Simulation summary

PBE+D3(BJ) gives orthorhombic NbWMo2Se8 (Pmm2, No. 25) ((010) plane strained biaxially by +3%, remaining dimensions unchanged) an energy relative to the unstrained cell of 22.72 meV/atom and a mean in-plane stress, positive in tension of 5.885 GPa.
DFT-LDA predicts that monoclinic ZrMoO5 (Pm, No. 6) has a calculated smallest direct gap of 1.009 eV.
GGA-PBEsol gives tetragonal ZrAgGe (I4/mmm, No. 139) (uniaxial [110] strain of -0.5%) a mean transverse strain of 0.088 %.
PET-OMat-S+D3(BJ) (machine-learned potential) gives rhombohedral perovskite LaAlO3 a volume of 10.9 Å³/atom. In experiments on it, the volume is 10.85 Å³/atom (diffraction).
SevenNet-0+D3(BJ) (machine-learned potential) predicts that tetragonal ordered Ba0.5Ca0.5HfO3 (I-42m, No. 121) has a volume of 13.7 Å³/atom.
optB88-vdW predicts that Li5TaO5 (C2/m) (-1.6% uniaxial strain along [100]) has an electron effective mass of 0.97 m_e.
GGA-PBE gives orthorhombic WTiO4 (Cmmm, No. 65) (uniaxial [001] strain of -2.4%) a volume of 11.0 Å³/atom.
GGA-PBE gives trigonal AgAu2In3 (P3m1, No. 156) a density of states within about 0.2 eV of the Fermi level of 0.428 states/eV per atom.
r²SCAN predicts that tetragonal In2GaAl3P6 (P-4m2, No. 115) (-3% (110) biaxial strain) (remark: doubtful) has an electron effective mass of 0.35 m_e.
GGA-PBEsol gives a 2D slab of SnBr2 a lowest optical phonon at the zone centre (negative if imaginary) of 64.30 cm⁻¹.
PET-OMat-S (machine-learned potential) gives rhombohedral RuCu2Al (R-3m, No. 166) a bulk modulus of 167 GPa.
GGA-PBEsol gives trigonal HfNbAlC (P-3m1, No. 164) (in the TiNbAlC lattice) a density of states within about 0.2 eV of the Fermi level of 0.339 states/eV per atom.
HSE06@PBE gives monoclinic Ga5AlN6 (Cm, No. 8) ([010] axis strained by -3.6%, remaining dimensions unchanged) a calculated band gap of 3.40 eV.
r²SCAN gives trigonal Pb3S2Se (P-3m1, No. 164) (remark: without LO-TO splitting) a highest zone-center phonon of 236 cm-1.
GGA-PBEsol gives CdHgSe2 (P3m1) a density of 6.843 g/cm³, a mean distance to the nearest neighbour of 2.645 Å, a lattice constant a of 4.324 Å, a lattice constant c of 14.12 Å and a mean distance from the Se site to its 4 nearest neighbours of 2.648 Å.
GGA-PBE predicts that rhombohedral BiFeS3 (R3m, No. 160) has a density of states within about 0.2 eV of the Fermi level of 0.669 states/eV per atom, a spin polarisation near the Fermi level of -53.48 % and a largest spin moment on one atom of 2.266 μB.